DFT-PBE run on rhombohedral antimony, uniaxial strain ∥ [11-20]: +0.5% finished: lowest optical phonon frequency at Γ (imaginary shown as negative) = 100.9 cm⁻¹
PBE0@PBE run on 2H-silicon carbide (space group P63mc, hexagonal), biaxially strained by +1.5% in the (0001) plane finished: calculated Eg = 3.95 eV [experiment: unstrained SiC (2H, P63mc): band gap = 3.3 eV (298 K, indirect, approximate)]
PBE+D3(BJ) run on ordered InTe0.25Se0.625S0.125, isolated sheet finished: directionally averaged hole effective mass (harmonic mean) = 0.276 m₀
DFT-PBEsol run on beta-lithium sulphate, uniaxial strain ∥ [010]: -0.75% finished: mean atomic volume = 11.8 Å^3/atom [experiment: unstrained Li2SO4 (P21/c): volume = 11.70 Å³/atom (diffraction)]
DFT-PBEsol run on ordered Ga0.5Al0.5 (space group R-3m, rhombohedral), under biaxial strain of +3% in the (10-10) plane, other dimensions fixed finished: N(E) within ~0.2 eV of EF = 0.420 states/eV per atom, average in-plane stress (tensile positive) = 3.666 GPa
rigid-ion Morse (force field) run on ordered Ge0.25Si0.75O2 (space group C2, monoclinic), biaxially strained by +1.6% in the (001) plane finished: mean atomic volume = 15.2 Å^3/atom
MACE-MPA-0 (machine-learned potential) run on In6NP3Sb2 (space group P3m1, trigonal) finished: C44 = 13.68 GPa, Voigt-Reuss-Hill Poisson ratio ν_VRH = 0.381, Vickers hardness predicted by an empirical model = 2.217 GPa, polycrystalline longitudinal elastic wave velocity vl = 3.824 km/s, aggregate shear-wave velocity VS = 1.676 km/s, elastic-constant Debye temperature TD = 186.6 K
DFT-PBEsol run on lanthanum antimonide (space group Fm-3m, cubic), lattice parameters set to YSb values finished: N(E) within ~0.2 eV of EF = 0.195 states/eV per atom, mean magnitude of the group velocity on the Fermi surface = 4.913 10⁵ m/s